indium mononitride, (10-10) surface plane, 6.1 Å film; DFT (r2SCAN); IP 5.26 eV
Al2InBP4 [P3m1, #156], (11-20) surface plane, 7.5 Å film; DFT (LDA); IP 5.44 eV
SnSi3 [R3m, #160], (11-20) surface plane, 8.1 Å film, hydrogen-capped; DFT (r2SCAN); IP 4.83 eV
CsNC [Amm2, #38], (010) surface plane, 8.6 Å film; hybrid DFT (HSE06); IP 6.73 eV
InScN2 [P3m1, #156], (11-20) surface plane, 3.5 Å film; DFT-PBEsol; IP 4.55 eV
Zn5Se4Te [R3m, #160], (11-20) surface plane, 6.0 Å film; DFT (LDA); IP 5.70 eV
PbSe [Cmcm], sheet, 1 layer; HSE06@PBE; IP 4.84 eV
beta-GaSe [P63/mmc], sheet, 2 layers; LDA+SOC; IP 5.65 eV; vs observed: GaSe (phase not stated): ionisation energy 5.4 eV
ScGe2SbSe5, ultrathin sheet; DFT-PBEsol (remark: doubtful); IP 6.21 eV
PtCs2C2 [P-3m1, #164], (11-20) surface plane, 5.6 Å film; DFT-PBEsol; IP 1.31 eV
H2Al2SO3, Vac_Al^× center (4-fold site) in a sheet, 32-atom cell; vdW-DF-C09 (remark: doubtful); IP 5.89 eV
Ga2SeS [P-3m1, #164], ultrathin sheet, 2 layers; PBEsol+D3(BJ); IP 5.73 eV
ZrHf3Se8 [C2/m, #12], ultrathin sheet, 1 layer; PBE+D3(BJ); IP 5.48 eV
Mg2Ge, (111) film, about 11 Å thick, with Be for the outermost Mg; rSCAN; IP 5.13 eV
ScSbSe2Te [R3m, #160], ultrathin sheet, 1 layer; SCAN (remark: doubtful); IP 6.28 eV
NaGaSe2 [I4/mcm], (101) surface, 4.9 Å film; PBE+D3(BJ); IP 4.51 eV
Ga3Te2Se, ultrathin sheet; DFT (r2SCAN); IP 5.40 eV
AlScN2 [R-3m, #166], (11-20) surface plane, 9.1 Å film; WC; IP 3.59 eV
C [Fd-3m], (111) surface, 6.2 Å film, hydrogen-capped; r²SCAN+D4; IP 3.88 eV
In3PAsSb [Cm, #8], (010) surface plane, 8.7 Å film; hybrid DFT (HSE06); IP 5.27 eV
BaHgO2 [R-3m], (11-20) surface, 8.4 Å film; PBEsol+D3(BJ); IP 3.47 eV
rhombohedral molybdenum(IV) sulfide, ultrathin sheet, 3 layers; DFT (LDA) (remark: doubtful); IP 5.54 eV; vs observed: MoS2 (2H monolayer, P63/mmc): ionisation energy 6.02 eV (monolayer, UPS)
wurtzite GaN [P63mc], (10-10) surface, 8.3 Å film; DFT-PBE; IP 5.69 eV; vs observed: GaN (P63mc): ionisation energy 7.5 eV (p-type; sum of electron affinity and band gap)
alpha-plumbous oxide, ultrathin sheet, 2 layers; rev-vdW-DF2; IP 4.52 eV